In2PSb in R-3m by PET-OMAD-S (machine-learned potential) → elastic constant C44 31.71 GPa
chalcopyrite AgInTe₂ by r²SCAN → elastic constant C44 20.17 GPa, Poisson's ratio (Hill average) 0.345, longitudinal speed of sound in a polycrystal 3.222 km/s, transverse speed of sound in a polycrystal 1.568 km/s, elastic Debye temperature 161.8 K [experiment: longitudinal speed of sound = 3.159 km/s (diamond-like, ceramic, ultrasonic resonance interference), transverse speed of sound = 1.516 km/s (diamond-like, ceramic, ultrasonic resonance interference), Debye temperature = 156 K (calorimetric, low-temperature heat capacity)]
In₇Mo in Im-3m by PBE (remark: not the ground state) → elastic constant C44 20.41 GPa, highest zone-centre vibration of the computed cell 140.2 cm⁻¹, largest spin moment on one atom 1.796 μB
chalcopyrite AgInSe₂ in I-42d by PET-OMAD-S (machine-learned potential) → elastic constant C44 18.96 GPa, Poisson's ratio (Hill average) 0.377, longitudinal speed of sound in a polycrystal 3.461 km/s, transverse speed of sound in a polycrystal 1.536 km/s, elastic Debye temperature 171.3 K [experiment: longitudinal speed of sound = 3.296 km/s (tetragonal chalcopyrite, ceramic, ultrasonic resonance interference), transverse speed of sound = 1.515 km/s (tetragonal chalcopyrite, ceramic, ultrasonic resonance interference), Debye temperature = 138 K (chalcopyrite, single crystal)]
Zr₃CN₂ in I4/mmm by PET-OMat-S (machine-learned potential) → elastic constant C44 130.9 GPa
ScAlInGaO₆ in R3 by SevenNet-l3i5 (machine-learned potential) → elastic constant C44 79.10 GPa, highest zone-centre vibration of the computed cell 651.5 cm⁻¹, energy of mixing from Sc2InGaO6 and Al2InGaO6 in the R3 structure -0.238 meV/atom, Poisson's ratio (Hill average) 0.307, longitudinal speed of sound in a polycrystal 7.376 km/s, transverse speed of sound in a polycrystal 3.890 km/s
CoPtCu in P3m1 by EAM (force field) → elastic constant C44 44.76 GPa, Poisson's ratio (Hill average) 0.365, longitudinal speed of sound in a polycrystal 4.085 km/s, transverse speed of sound in a polycrystal 1.881 km/s, elastic Debye temperature 272.4 K
MgZnSi2O6 in R3 by MACE-MPA-0 (machine-learned potential) → elastic constant C44 55.90 GPa, highest zone-centre vibration of the computed cell 749.5 cm⁻¹, Poisson's ratio (Hill average) 0.285, longitudinal speed of sound in a polycrystal 8.251 km/s, transverse speed of sound in a polycrystal 4.523 km/s, elastic Debye temperature 717.0 K
GaVC₂ in R3m by MACE-MPA-0 (machine-learned potential) → elastic constant C44 47.91 GPa, Poisson's ratio (Hill average) 0.336, longitudinal speed of sound in a polycrystal 6.981 km/s, transverse speed of sound in a polycrystal 3.467 km/s, elastic Debye temperature 505.3 K
InAlS₃ in R32 by PET-OMAD-S (machine-learned potential) → elastic constant C44 30.98 GPa, highest zone-centre vibration of the computed cell 368.2 cm⁻¹, Poisson's ratio (Hill average) 0.322, longitudinal speed of sound in a polycrystal 5.803 km/s, transverse speed of sound in a polycrystal 2.973 km/s, elastic Debye temperature 368.5 K
EuAg₂Au₃ in P6/mmm by MACE-MPA-0 (machine-learned potential) → elastic constant C44 24.14 GPa, highest zone-centre vibration of the computed cell 166.7 cm⁻¹, energy of mixing from EuAu5 and EuAg5 in the P6/mmm structure -15.73 meV/atom, Poisson's ratio (Hill average) 0.343, longitudinal speed of sound in a polycrystal 3.066 km/s, transverse speed of sound in a polycrystal 1.498 km/s
TlGa3Al4 in R-3m by MACE-MPA-0 (machine-learned potential) → elastic constant C44 8.30 GPa, highest zone-centre vibration of the computed cell 248.1 cm⁻¹, Poisson's ratio (Hill average) 0.409, longitudinal speed of sound in a polycrystal 3.254 km/s, transverse speed of sound in a polycrystal 1.277 km/s, elastic Debye temperature 161.2 K